Cu<sub>2</sub>HgPbS<sub>2</sub>Te<sub>2</sub> in Fmm2, No. 42 was studied in PET-MAD-S 1.6 (machine-learned potential) (remark: without LO-TO splitting), where its highest zone-center phonon frequency equals 270 cm-1.

Within optB88-vdW, Heusler MgNi<sub>2</sub>Sb (remark: without LO-TO splitting) is found to have a highest zone-center phonon frequency of 261 cm-1.

orthorhombic yttrium indate (-1.6% (010) biaxial strain) was studied in r2SCAN+D3(BJ) (remark: without LO-TO splitting), where its highest zone-center phonon frequency equals 666 cm-1. As measured, unstrained YInO3 (P63cm) has a highest zone-centre phonon of 611 cm⁻¹ (powder, 295 K, Raman).

Within HSE06, MoSi2-type AlAu<sub>2</sub> in I4/mmm, No. 139 (remark: without LO-TO splitting) is found to have a highest zone-center phonon frequency of 198 cm-1.

Within PET-OMat-S (machine-learned potential), Sr<sub>4</sub>SiGeO<sub>8</sub> in F222, No. 22 (remark: without LO-TO splitting) is found to have a highest zone-center phonon frequency of 845 cm-1.

Within PBEsol, CsVTe<sub>3</sub> in C222<sub>1</sub>, No. 20 (lattice parameters set to CsVSe<sub>3</sub> values) (remark: without LO-TO splitting) is found to have a highest zone-center phonon frequency of 338 cm-1.

ZrSn<sub>2</sub>Te<sub>6</sub> in C2/m, No. 12 was studied in r2SCAN+D3(BJ) (remark: doubtful: it relaxed to a cell whose proportions differ from the given one's by over 8%; without LO-TO splitting), where its highest zone-center phonon frequency equals 197 cm-1.

Within PBEsol, Te in P3121 (at 1.5 GPa) (remark: without LO-TO splitting) is found to have a highest zone-center phonon frequency of 126 cm-1. When Te (P3221) at ambient pressure is measured, the highest zone-centre phonon is 141 cm⁻¹ (Raman at room temperature).

ScCuPb in F-43m, No. 216 (lattice parameters set to ScAuPb values) was studied in LDA (remark: without LO-TO splitting), where its highest zone-center phonon frequency equals 167 cm-1.

Within LDA, SrIrGe<sub>2</sub> in R-3m, No. 166 (remark: without LO-TO splitting) is found to have a highest zone-center phonon frequency of 205 cm-1.

Within SG4, V<sub>2</sub>WRu in Fm-3m, No. 225 (at 3 gigapascals) (remark: without LO-TO splitting) is found to have a highest zone-center phonon frequency of 277 cm-1.

BaAu<sub>2</sub>ZnGa in I-4m2, No. 119 was studied in PBEsol (remark: without LO-TO splitting), where its highest zone-center phonon frequency equals 162 cm-1.

YScZr in P3m1 was studied in r2SCAN (remark: without LO-TO splitting), where its highest zone-center phonon frequency equals 185 cm-1.

Within PBEsol, CuGaI4 in I-4 (at 0.5 GPa) (remark: without LO-TO splitting) is found to have a highest zone-center phonon frequency of 212 cm-1.

ordered PbSe<sub>0.5</sub>Te<sub>0.5</sub> in Pmm2, No. 25 (+2.4% strain along [010], no Poisson relaxation) was studied in GFN1-xTB (tight binding) (remark: without LO-TO splitting), where its highest zone-center phonon frequency equals 141 cm-1.

Ti3Ir2NiAl3 in P-62m was studied in r2SCAN (remark: without LO-TO splitting), where its highest zone-center phonon frequency equals 378 cm-1.

MgHgZn<sub>2</sub>Te<sub>4</sub> in P3m1, No. 156 was studied in PET-OMat-S (machine-learned potential) (remark: without LO-TO splitting), where its highest zone-center phonon frequency equals 263 cm-1.

Sc<sub>4</sub>AsSe<sub>3</sub> in Cmmm, No. 65 (+3% (001) biaxial strain) was studied in PBEsol (remark: without LO-TO splitting), where its highest zone-center phonon frequency equals 261 cm-1.

Within PBEsol, Cu2CdSnS2Se2 in Fmm2 (remark: without LO-TO splitting) is found to have a highest zone-center phonon frequency of 307 cm-1.

Within PBEsol, Ta<sub>2</sub>CB in P-3m1, No. 164 (remark: without LO-TO splitting) is found to have a highest zone-center phonon frequency of 644 cm-1.

hcp titanium (+1.2% (10-10) biaxial strain) was studied in PET-MAD-S 1.6 (machine-learned potential) (remark: without LO-TO splitting), where its highest zone-center phonon frequency equals 172 cm-1.

Within r2SCAN, CdZnSeTe in I212121 (remark: without LO-TO splitting) is found to have a highest zone-center phonon frequency of 194 cm-1.

Within r2SCAN, Sr<sub>4</sub>PBiO in I4mm, No. 107 (remark: without LO-TO splitting) is found to have a highest zone-center phonon frequency of 320 cm-1.

Within HSE06, Pt5Ge in C2/m (remark: without LO-TO splitting) is found to have a highest zone-center phonon frequency of 255 cm-1.